Computed values

Crystal & Space group & Case & Functional & Remark & Result & experimental value \\
\hline
Zr2MoWN4 & P-6m2 & 3 + 3 superlattice & DFT (PBEsol) & - & DOS near E$_{F}$ (about ±0.4 eV) 0.413 states/eV per atom & - \\
L10 CoPt & - & SL with (m, n) = (1, 1) & WC & - & DOS near E$_{F}$ (about ±0.4 eV) 1.171 states/eV per atom; electron spin polarization in an energy window around E$_{F}$ -63.55 %; maximum local spin moment 2.001 Bohr magnetons & CoPt (P4/mmm): ordered moment 1.7 μB (for Co, on a powder) \\
InBAl2Sb2AsP & Pmm2 & 1 + 1 superlattice & DFT (PBEsol) & - & DOS near E$_{F}$ (about ±0.4 eV) 0.067 states/eV per atom & - \\
RuCo$_{4}$ & C2/m, No. 12 & - & optB86b-vdW & - & calculated bandgap 0.00 eV & - \\
ZnSnO$_{2}$ & P4/nmm, No. 129 & SL with (m, n) = (2, 2) & PBE+D3(BJ) & - & ΔE$_{f}$ -1.21 eV per atom & - \\
NbWMo2C2Si2 & P3m1 & 1 + 1 superlattice & DFT-LDA & doubtful: it includes the strain energy of another functional's geometry & ΔE$_{f}$ -0.17 eV per atom & - \\
Au & Fm$\bar{3}$m, No. 225 & - & DFT (PBEsol) & doubtful & DOS near E$_{F}$ (about ±0.4 eV) 0.283 states/eV per atom & - \\
Re$_{6}$GaIr & P4/mmm, No. 123 & SL with (m, n) = (1, 1) & DFT (PBE) & doubtful: it includes the strain energy of another functional's geometry & ΔE$_{f}$ 0.12 eV per atom & - \\
HfZrSSeTe$_{2}$ & P3m1, No. 156 & SL with (m, n) = (2, 2) & PBE+D3(BJ) & - & crystal density 6.791 g cm⁻³; mean distance to the closest neighbouring atom 2.698 angstrom; cell parameter a 3.778 angstrom; c-axis lattice parameter 25.16 angstrom; average distance between Hf and its 3 nearest neighbours 2.595 angstrom; average distance between Zr and its 3 nearest neighbours 2.606 angstrom & - \\
AlInGa2SbAs3 & P3m1 & 3 + 3 superlattice & SevenNet-0+D3(BJ) (machine-learned potential) & - & Hill shear modulus 18.38 GPa; polycrystalline Young's modulus (Hill) 49.55 GPa; Poisson's ratio (Hill) 0.348; Vickers hardness (empirical model) 2.775 GPa; longitudinal wave velocity of the polycrystalline aggregate 3.931 km/s; speed of sound (shear waves, polycrystal) 1.898 km/s & - \\
Zr2N & P42/mnm & - & DFT (PBEsol) & - & volume 15.7 A^3/atom & - \\
InSe & - & sheet, two layers, turned 180°, Se over Se & DFT-LDA & - & bilayer E$_{bind}$ per unit area 0.076 J/m² & - \\